{"compound": "NaLaAg₁₀", "space_group": "P6/mmm, no. 191", "method": "PET-OMat-S (machine-learned potential)", "cell volume per atom [A^3/atom]": 21.5}
{"compound": "hexagonal diamond Sn", "space_group": "P63/mmc", "method": "PBE", "cell volume per atom [A^3/atom]": 36.7, "measured": "Sn (I41/amd): volume = 27.05 Å³/atom (diffraction)"}
{"compound": "CdMnSSe", "space_group": "Cm", "system": "-1.5% biaxial strain in the (001) plane", "method": "PBEsol", "cell volume per atom [A^3/atom]": 24.2}
{"compound": "ilmenite-type lithium tantalate", "space_group": "R3̄, no. 148", "method": "SevenNet-0+D3(BJ) (machine-learned potential)", "cell volume per atom [A^3/atom]": 11.1, "measured": "LiTaO3 (R3c): volume = 10.57 Å³/atom (293 K, diffraction)"}